Computed values

Cl6CrTi, ultrathin sheet
functional: DFT-HSE06
calculated band-gap energy: 2.50 eV

Mn2SiV (F-43m)
functional: DFT-r2SCAN
remark: doubtful
atomic volume: 12.2 Å^3/atom

Ca2GaIn3Pt2 (Cm), Ta(Ca) defect (next to 3 Ga, 7 In and 3 Pt), site fraction 1/8
functional: rMS-RPBEl
mean density of states in a window of roughly ±0.4 eV centred on EF: 0.411 states/eV per atom

RbSb (P212121), (0 0 1)-oriented surface, 12.7 Å slab
functional: vdW-DF-cx
ionization energy: 1.78 eV

Cl3RbSn (P21/m)
functional: DFT-HSE06
atomic volume: 35.3 Å^3/atom

AlLa14Y (P4/mmm), neutral V(La) defect (site 1 of 5), 32 atoms/cell
functional: DFT-PBEsol
mean density of states in a window of roughly ±0.4 eV centred on EF: 1.444 states/eV per atom

O6Pb2SnTi (R3), In(Pb) defect (site 2 of 2), site fraction 1/8
functional: DFT-r2SCAN
remark: doubtful: a label or description may not fit the structure that was computed
substitution energy E_sub: 1.36 eV

Mo2S3Te (P2/m), neutral V(S) defect (site 1 of 3), 24-atom cell, μi = μi(pure element)
functional: DFT (LDA)
remark: doubtful: it includes the strain energy of another functional's geometry
formation energy: 3.95 eV

NbPd8Ta3 (Immm)
functional: DFT-PBEsol
remark: doubtful: it relaxed to a cell whose proportions differ from the given one's by over 8%
polycrystalline longitudinal sound velocity: 4.711 km s⁻¹
transverse sound velocity vt of the polycrystalline aggregate: 1.927 km s⁻¹
Debye temperature ΘD from the average sound velocity: 260.3 K

ScZrCoSi2 (C2/m), (001) surface, 8.2 Å film
functional: DFT-r2SCAN
WF: 3.40 eV

AgGaIn2Sc4 (R-3m)
functional: PET-OMAD-S (machine-learned potential)
remark: without LO-TO splitting
highest Γ-point phonon frequency: 217 cm^-1

Sn3Ge2Si (I-4m2), (100) surface, 8.6 Å film, hydrogen-capped
functional: PBEsol+D3
CBM depth below vacuum: 3.68 eV

As2CaK2Mg (P-4m2), Sn(As) defect, site fraction 1/8
functional: r2SCAN+rVV10
substitution energy E_sub: 2.20 eV

CoSn2 (I4/mcm), Ge(Co) defect, site fraction 1/8
functional: PET-OMat-S (machine-learned potential)
substitution energy E_sub: 1.29 eV

BSn3Zr5 (P63/mcm), neutral V(Zr) defect (17-fold site), 36 atoms/cell
functional: DFT-r2SCAN
maximum atomic displacement in the host lattice: 0.265 angstrom

Y6Au5Sn (Cmmm), neutral Sn-on-Au antisite (site 2 of 3), 36-atom cell, from the pure elements
functional: DFT-HSE06
remark: doubtful: it includes the strain energy of another functional's geometry
formation energy: 0.47 eV

MgSc2Zn (P4/mmm), (1 1 0)-oriented surface, 4.7 Å slab
functional: DFT-HSE06
remark: doubtful: it includes the strain energy of another functional's geometry
specific surface energy: 1.22 J m-2

Ti3Al7 (C2/m)
functional: r2SCAN+rVV10
mean density of states in a window of roughly ±0.2 eV centred on EF: 0.444 states/eV per atom

N4Ti6VZr (Amm2)
functional: TASK
mean density of states in a window of roughly ±0.4 eV centred on EF: 0.466 states/eV per atom

AgAl4Cu2 (R-3m), neutral V(Ag) defect, 28 atoms/cell
functional: MS-B86bl
mean density of states in a window of roughly ±0.4 eV centred on EF: 0.287 states/eV per atom

Bi2Te2S (C2/m)
functional: HSE06+D3
calculated band-gap energy: 0.75 eV
lab value: Bi2Te2S (R-3m): band gap 0.22 eV (polycrystal, from the Seebeck coefficient against temperature)

Li2S (Pnma), (010) surface, 5.6 Å film
functional: SevenNet-0+D3(BJ) (machine-learned potential)
specific surface energy: 0.86 J m-2

IrO4Ta (C2/m), (1 0 0)-oriented surface, 11.9 Å slab
functional: DFT-r2SCAN
specific surface energy: 1.61 J m-2

Au6Mg (P4/mmm), neutral V(Mg) defect, 28 atoms/cell
functional: vdW-DF-cx
mean density of states in a window of roughly ±0.4 eV centred on EF: 0.264 states/eV per atom